[HSE06] half-Heusler LiInSn (F-43m): calculated least direct gap = 0.23 eV
[HSE06] Bi4SnTe7 (P-3m1): calculated least direct gap = 0.81 eV
[HSE06] LiIO3 (P6_3, hexagonal): calculated least direct gap = 5.33 eV
[r2SCAN+rVV10] LiAl(BH4)4 (P-4): calculated least direct gap = 6.51 eV
[HSE06] IrSe2Br (P21/c): calculated least direct gap = 2.00 eV
[r2SCAN] NbO(AsO4) (P4/n, tetragonal): calculated least direct gap = 3.86 eV
[HSE06] Cs2NaGaF6 (Fm-3m, cubic): calculated least direct gap = 8.56 eV
[HSE06] sulvanite-type Cu3VTe4 (P-43m): calculated least direct gap = 1.35 eV
[HSE06] HgCdSiTe4 (I-4, tetragonal): calculated least direct gap = 1.69 eV
[r2SCAN] alpha-LaB3O6: calculated least direct gap = 5.46 eV
[HSEsol] Cs2LuO2F (Cmcm, orthorhombic): calculated least direct gap = 4.10 eV, density = 6.22 g/cm³, energy above competing phases = 99 meV/atom
[HSE06] Zn2In2S5 (R3m, rhombohedral): calculated least direct gap = 0.86 eV [lab value: band gap = 2.7 eV (IIIa, 300 K, direct, E perpendicular to c, absorption)]
[HSE06] BaSrTi2O6 (Cm, monoclinic): calculated least direct gap = 3.97 eV [lab value: BaSrTi2O6 (alloy, Pm-3m): smallest direct gap = 3.96 eV (film, optical transmittance)]
[r2SCAN] Li2MnH4 (Pbam, orthorhombic): calculated least direct gap = 0.33 eV
[HSE06] Tl2TiF6 (P-3m1, trigonal): calculated least direct gap = 5.79 eV, density = 6.09 g/cm³, energy above competing phases = -20 meV/atom
[r2SCAN] LiBiO2 (Ibam, orthorhombic): calculated least direct gap = 2.77 eV
[HSE06] OsSbAs (P2_1/c, monoclinic): calculated least direct gap = 1.24 eV
[HSE06] Tl2SbAsO6 (P-31c, trigonal): calculated least direct gap = 3.55 eV
[HSE06] Au2O3 (Fdd2): calculated least direct gap = 2.85 eV
[HSE06] KMgI3 (R-3, rhombohedral): calculated least direct gap = 4.58 eV
[r2SCAN] double perovskite Sr2CaMoO6: calculated least direct gap = 2.81 eV [lab value: optical gap = 2.7 eV (at room temperature, from the onset of optical absorption)]
[HSEsol] BaAg2SnS4 (I222, orthorhombic): calculated least direct gap = 1.84 eV, calculated band gap with spin-orbit coupling = 1.25 eV, density = 5.10 g/cm³, energy above competing phases = -52 meV/atom [lab value: band gap = 1.88 eV (orthorhombic, single crystal), density = 4.99 g/cm³ (orthorhombic, single crystal, X-ray density)]
[HSE06] RbSnBr3 (Pnma): calculated least direct gap = 1.60 eV, calculated band gap with spin-orbit coupling = 1.37 eV
[PBE] Cs3ScBr4Cl2 (C2/c): calculated least direct gap = 3.53 eV
[HSE06] Tl4ICl3 (Pm, monoclinic): calculated least direct gap = 2.74 eV
[r2SCAN] CaHfN2 (R-3m, rhombohedral): calculated least direct gap = 1.66 eV
[HSE06] Ag2CuAsS4 (Pmn2_1, orthorhombic): calculated least direct gap = 1.21 eV
[r2SCAN+U] MnTiCl5 (C2/m, monoclinic): calculated least direct gap = 2.06 eV
[HSE06] Rb2PbMgF6 (Fm-3m, cubic): calculated least direct gap = 6.72 eV, density = 4.93 g/cm³, energy above competing phases = 15 meV/atom
[PBE+D3] (SCl2)(SCl3)2(SO4) (C2, monoclinic): calculated least direct gap = 1.82 eV
[HSE06] RbGeSi2As3 (Cmc21): calculated least direct gap = 1.62 eV
[HSE06] ferroelectric KH2AsO4: calculated least direct gap = 6.06 eV, density = 2.77 g/cm³, energy above competing phases = -30 meV/atom [lab value: KH2AsO4 (I-42d): density = 2.87 g/cm³ (single crystal)]